Calculated properties

Compound	Space group	System	Functional	Remark	Result	observed
orthorhombic Rb2CuBrCl2I	Amm2, orthorhombic	-	HSE	not the ground state; doubtful: two programs disagree under PBEsol	magnetization M 0.14 Bohr magnetons per atom	-
trigonal BaAuAlF6	P312, trigonal	at 1.5 GPa	HSE	-	lattice parameter along the a axis 5.793 Å; length of lattice vector c 5.029 Å; density 5.400 g/cm³; nearest-neighbor distance averaged over all atoms 1.974 Å; ⟨d⟩ from the Au site to its 6 NNs 2.456 Å	-
monoclinic Ba4Sn2Sb5	P2/m, monoclinic	-	LDA	doubtful: it includes the strain energy of another functional's geometry	formation energy -0.75 eV/atom	-
rhombohedral HgAsP	R3m, rhombohedral	-	HSE	doubtful: it relaxed to a cell whose proportions differ from the given one's by over 8%	Voigt–Reuss–Hill shear modulus 12.06 GPa; aggregate Young's modulus Y (VRH) 29.79 GPa; C11 92.03 GPa; C12 15.81 GPa; C13 2.42 GPa; C33 12.80 GPa	-
Pb2SeTe	Fd-3m	-	r²SCAN+SOC	doubtful: it includes the strain energy of another functional's geometry	total energy with respect to the Imma-ordered phase -13.83 meV atom⁻¹	-
La6C2InSb	Fm-3m	-	HSE	-	B0 66 GPa	-
delafossite silver aluminate	R-3m, rhombohedral	-0.8% uniaxial strain along [1-100]	r²SCAN	-	energy relative to the unstrained structure 0.712 meV atom⁻¹; tension-positive uniaxial stress -2.374 GPa	-
triclinic Hf2ZrSnS8	P1, triclinic	at 0.5 GPa	r²SCANh	-	calculated smallest direct gap 1.666 eV	-
hexagonal Sc3CoGa3Ge2	P-62m, hexagonal	+1.5% uniaxial strain along [1-100]	PET-MAD-S 1.6 (machine-learned potential)	-	atomic volume 16.8 Å³/atom	-
tetragonal CoPtAgAl3	I4/mmm, tetragonal	on the lattice of CoNiAgAl3	GGA-PBEsol	-	calculated band-gap energy 0.00 eV	-
trigonal CdGeAl2O5	P3m1, trigonal	-	HSE	-	calculated band-gap energy 2.28 eV	-
tetragonal Ca2Au5Al2	P4/mmm, tetragonal	+0.5% biaxial strain in the (100) plane	BLYP	-	calculated band-gap energy 0.00 eV	-
ZrRh6Al	P4/mmm	-	SevenNet-0 (machine-learned potential)	-	B0 196 GPa	-
Ba3As2S8	P-3m1	-	HSE	-	strong-absorption onset (α = 10 μm⁻¹) 3.971 eV; power reflection coefficient at 589 nm 16.32 %; index of refraction at 589 nm 2.356; extinction coefficient at 589 nm 0.000; index of refraction at 193 nm 2.893; extinction coefficient at 193 nm 1.276	-
tetragonal Ba2Cu4Sn3Bi	P-4m2, tetragonal	-	r²SCAN	-	density 7.537 g/cm³; nearest-neighbor distance averaged over all atoms 2.866 Å; lattice parameter along the a axis 4.707 Å; length of lattice vector c 10.88 Å; mean radius of the first coordination shell around the copper site 2.724 Å	-
tetragonal cesium tetrafluoromanganate(II)	I4/mmm, tetragonal	-	LDA	not the ground state; doubtful	electron band mass 2.35 m₀	-
ScCr2Ge2	I4/mmm	-1% biaxial strain in the (001) plane	HSE	-	calculated band-gap energy 0.00 eV	-
cubic RbNaMnH6	F-43m, cubic	-	MACE-MPA-0 (machine-learned potential)	-	formation energy -0.11 eV/atom	-
orthorhombic AuAg2Sn2	Pmma, orthorhombic	-	LDA	-	formation energy 0.02 eV/atom	-
orthorhombic dimolybdenum carbide	-	+1% biaxial strain in the (100) plane	r²SCAN	-	longest C bond length in the first coordination shell 2.139 Å; strain component in the direction normal to (100) -0.921 %	-
rhombohedral Be2Zn3S4Te	R3m, rhombohedral	-	M08-SO	-	calculated smallest direct gap 4.147 eV; median energy of optical transitions 9.064 eV	-
monoclinic FePt2Pd6	C2/m, monoclinic	+1.5% shear strain between [001] and [010]	HSE	-	magnetization M 0.73 Bohr magnetons per atom	-
rhombohedral ordered In0.75Ga0.25Se	R3m, rhombohedral	-	HSE06+D3	-	calculated band-gap energy 1.22 eV	-
hexagonal Ti3C2As	P63/mmc, hexagonal	-	HSE	-	density of states within about 0.4 eV of the Fermi energy 0.350 states/eV per atom	-
monoclinic ordered In0.5AlGa0.5AsBi	Cm, monoclinic	-	PET-MAD-S 1.6 (machine-learned potential)	-	atomic volume 28.6 Å³/atom	-
tetragonal ScTi3P2	I4mm, tetragonal	-	PET-OMat-S (machine-learned potential)	-	Voigt–Reuss–Hill shear modulus 77.51 GPa; aggregate Young's modulus Y (VRH) 193.6 GPa; C11 197.9 GPa; C12 99.86 GPa; C13 74.54 GPa; C33 265.3 GPa	-
rhombohedral Mg2LaTaO6	R3, rhombohedral	-	MACE-MPA-0 (machine-learned potential)	without LO-TO splitting	highest phonon wavenumber at q = 0 (without LO–TO splitting) 695 cm-1	-
rhombohedral SnSc6Te10	R-3m, rhombohedral	+3% biaxial strain in the (0001) plane	HSE06+D3	-	atomic volume 31.8 Å³/atom	-
monoclinic ordered FeTe0.5Se0.5S	Pm, monoclinic	at 12 GPa	PET-OMat-S (machine-learned potential)	-	atomic volume 15.2 Å³/atom	-
tetragonal CaPdIn6	P4/mmm, tetragonal	-	r²SCAN	-	power reflection coefficient at 589 nm 65.65 %; index of refraction at 589 nm 3.640; extinction coefficient at 589 nm 4.567; index of refraction at 193 nm 0.578; extinction coefficient at 193 nm 1.879	-
cubic niobium	Im-3m, cubic	+1.6% biaxial strain in the (110) plane	rev-vdW-DF2	-	density of states within about 0.2 eV of the Fermi energy 1.571 states/eV per atom; ⟨vF⟩ 5.386 10⁵ m/s; energy relative to the unstrained structure 3.372 meV atom⁻¹; direction-averaged in-plane stress σip (positive for tension) 1.412 GPa	-
triclinic C14H18Br2I2N2	P-1, triclinic	-	r²SCAN	doubtful	lattice parameter along the a axis 7.749 Å	a = 7.578, b = 8.261, c = 8.58 Å (single crystal, 120 K, single-crystal X-ray diffraction, on the paper's own axes)